First-principles data

revPBE predicts that the (110) surface of Cd2SSe [P4/mmm] (8.3 Å film) has a work function φ of 4.90 eV.

r2SCAN+D3(BJ)-ATM gives a (110)-oriented surface of chalcopyrite AgInSe₂ [I4̄2d] (12.9 Å thick) a VBM depth below vacuum of 5.83 eV.

DFT (r2SCAN) gives the (010) surface of Y2Re2AlSb [Amm2] (8.4 Å film) a specific surface energy of 1.70 J/m².

DFT-PBE gives substitutional N on the O site (NO) (site 2 of 3) in Ta₂O₅ [Cmmm] (5% N substitution) a length of lattice vector a of 3.890 Å, a lattice constant b of 13.15 Å, a unit-cell edge length c of 3.894 Å, a mean distance between the dopant and its 3 nearest neighbours of 2.091 Å and a relative change in mean atomic volume of 0.565 %.

BLYP gives a (112̄0)-oriented surface of NbWCN [P3m1] (5.9 Å thick) a DOS within ~0.2 eV of EF of 0.641 states/eV per atom.

DFT (LDA) predicts that a (010)-oriented surface of ordered Sn₀.₅Ge₀.₅S [Cm] (7.7 Å thick) has a mean nearest-neighbour (NN) spacing of 2.475 Å, a slab thickness between the outermost nuclei of 6.147 Å and a shortest nearest-neighbor distance of 2.412 Å.

PET-OMat-S+D3(BJ) (machine-learned potential) gives Se [P3₁21] a highest zone-center phonon frequency of the computed cell of 224.6 cm^-1.

DFT-PBEsol gives a slab cut parallel to the (112̄0) plane of AuCd (≈8-Å-thick layer) a work function φ of 4.43 eV.

DFT (LDA) gives the (101) surface of KAlTe2 [I4/mcm] (10.7 Å film) a VBM depth below vacuum of 4.91 eV.

DFT-PBE predicts that a neutral N interstitial in Ru [Fm-3m] (27-atom cell, from the pure elements) (remark: doubtful: it includes the strain energy of another functional's geometry) has a formation enthalpy of 1.08 eV.

DFT-PBEsol predicts that β-NaS (remark: doubtful: it includes the strain energy of another functional's geometry) has a formation energy from the elements of -0.85 eV atom⁻¹. In the lab, it shows a formation enthalpy of -398 kJ/mol for Na2S2 (powder, 298.15 K, experimental value quoted from the National Bureau of Standards tables).

DFT-PBE gives a (110)-oriented surface of CsRbPtCl₆ [F4̄3m] (11.0 Å thick) an electron affinity of 4.85 eV.